Computed values

tetragonal Ta$_{8}$GaP$_{3}$ (P422) | SevenNet-l3i5 (machine-learned potential) (remark: without LO-TO splitting) | ω$_{max}$(Γ): 372 1/cm
triclinic C$_{8}$H$_{6}$Cl$_{4}$ (P-1) | EV93 (remark: doubtful) | hole conductivity effective mass (directional harmonic mean): 5.299 m_0
tetragonal Ni$_{2}$PdAl (P4/mmm), at the lattice parameters of PdPt$_{2}$Al | WC | net magnetization: 0.17 μ_B/atom
HgI (I4/mmm) | r2SCAN+D3(BJ) | effective mass of electrons: 0.21 m_0
trigonal HfTaCN (P3m1), at the lattice parameters of HfMoCN | DFT (r2SCAN) | mean NN distance: 2.218 Å | ⟨d⟩ from the Ta site to its 6 NNs: 2.230 Å
tetragonal MnPd (P4/mmm) | DFT-PBEsol (remark: not the ground state) | mean Fermi velocity ⟨v$_{F}$⟩: 5.487 10⁵ m/s | spin polarisation in the vicinity of the Fermi level: -39.51 % | maximum local spin moment: 3.733 μ_B; vs experimental value: MnPd (CuAuI type, P4/mmm): ordered moment 4.4 μB (for Mn, 298 K, neutron diffraction)
orthorhombic ordered Ba$_{0.25}$Sr$_{0.5}$Ca$_{0.25}$S (Cmmm) | DFT (r2SCAN) (remark: doubtful) | effective mass of electrons: 0.44 m_0
tetragonal Pd$_{4}$FeNi$_{4}$ (I4/mmm) | PBEsol+DMFT | maximum long-time d-shell magnetic moment in the paramagnetic phase: 2.864 μ_B | largest instantaneous d-electron local moment: 3.004 μ_B
hexagonal TaB$_{2}$, uniaxially strained by -1.5% along [0001] | PET-OMat-S (machine-learned potential) | cell volume per atom: 9.2 Å³/atom; vs experimental value: unstrained TaB2 (P6/mmm): volume 8.81 Å³/atom (diffraction)
triclinic InSeCl$_{7}$ (P1) | GW (G0W0@r2SCAN) | calculated band gap: 5.31 eV
monoclinic C$_{6}$H$_{4}$BBrO$_{2}$ (C2/c), biaxial ε$_{∥}$ = -2.25%, (001) plane | TASK | effective mass of electrons: 2.19 m_0
tetragonal MnPd$_{2}$Ni (P4/mmm) | DFT (LDA) (remark: not the ground state; doubtful) | magnetocrystalline anisotropy energy (MAE, easy axis positive): -0.007 meV per atom | MAE per unit volume (positive for easy-axis anisotropy): -0.084 MJ/m³